crystal & symmetry & experimental value & functional & remark & result \\
\hline
Ba4HgBi2 & I4/mcm & - & r2SCAN+rVV10 & - & maximum on-site magnetic moment 0.13 μ_B; magnetization 0.05 T; magnitude of the spin polarisation of the Fermi-level density of states 23 %; energy of the lowest non-ferromagnetic order relative to the ferromagnetic state 36 meV per magnetic atom \\
CrVO4 & Cmmm & CrVO4 (Cmcm): ordered moment = 2.1 μB (powder, for Cr, 4.2 K, low-resolution neutron diffraction) & r2SCAN+U & - & maximum on-site magnetic moment 2.22 μ_B; magnetization 0.60 T; magnitude of the spin polarisation of the Fermi-level density of states 100 %; energy of the lowest non-ferromagnetic order relative to the ferromagnetic state 17 meV per magnetic atom \\
orthorhombic Sr2FeO3 & Immm & Sr2FeO3 (phase not stated): ordered moment = 3.1 μB (for Fe) & DFT (r2SCAN) & - & maximum on-site magnetic moment 3.30 μ_B; magnetization 0.00 T; energy of the lowest non-ferromagnetic order relative to the ferromagnetic state -120 meV per magnetic atom \\
monoclinic KCrSnSe4 & Pm & - & r2SCAN+rVV10 & - & maximum on-site magnetic moment 2.91 μ_B; magnetization 0.00 T; energy of the lowest non-ferromagnetic order relative to the ferromagnetic state -21 meV per magnetic atom \\
Li4Co3Ti2O9 & C2/m & - & r2SCAN+U & the magnetic order is undecided & maximum on-site magnetic moment 2.60 μ_B; magnetization 0.65 T; energy of the lowest non-ferromagnetic order relative to the ferromagnetic state 0.0 meV per magnetic atom \\
cubic UTc3C & Pm-3m & - & DFT (r2SCAN) & the magnetic order is undecided & maximum on-site magnetic moment 0.45 μ_B; magnetization 0.02 T; magnitude of the spin polarisation of the Fermi-level density of states 24 %; energy of the lowest non-ferromagnetic order relative to the ferromagnetic state 1 meV per magnetic atom \\
tetragonal Ba2RhO4 & I4/mmm & - & DFT (r2SCAN) & the magnetic order is undecided & maximum on-site magnetic moment 0.59 μ_B; magnetization 0.12 T; magnitude of the spin polarisation of the Fermi-level density of states 85 %; energy of the lowest non-ferromagnetic order relative to the ferromagnetic state 0.0 meV per magnetic atom \\
tetragonal LaRhAsO & P4/nmm & - & DFT (r2SCAN) & the magnetic order is undecided & maximum on-site magnetic moment 0.24 μ_B; magnetization 0.05 T; magnitude of the spin polarisation of the Fermi-level density of states 39 %; energy of the lowest non-ferromagnetic order relative to the ferromagnetic state 0.0 meV per magnetic atom \\
rhombohedral MgCrN2 & R-3m & - & DFT (r2SCAN) & - & maximum on-site magnetic moment 2.00 μ_B; magnetization 0.63 T; magnitude of the spin polarisation of the Fermi-level density of states 100 %; energy of the lowest non-ferromagnetic order relative to the ferromagnetic state 37 meV per magnetic atom \\
hexagonal LiRh & P-6m2 & - & DFT (r2SCAN) & the magnetic order is undecided & maximum on-site magnetic moment 0.48 μ_B; magnetization 0.00 T; magnitude of the spin polarisation of the Fermi-level density of states 0.0 %; energy of the lowest non-ferromagnetic order relative to the ferromagnetic state -4 meV per magnetic atom \\
hexagonal YPd2Be3 & P6/mmm & - & DFT (r2SCAN) & - & maximum on-site magnetic moment 0.07 μ_B; magnetization 0.05 T; magnitude of the spin polarisation of the Fermi-level density of states 15 % \\
tetragonal CuHg2Cl2 & P-4m2 & - & optB86b-vdW & - & maximum on-site magnetic moment 0.23 μ_B; magnetization 0.03 T; magnitude of the spin polarisation of the Fermi-level density of states 67 %; energy of the lowest non-ferromagnetic order relative to the ferromagnetic state 10 meV per magnetic atom \\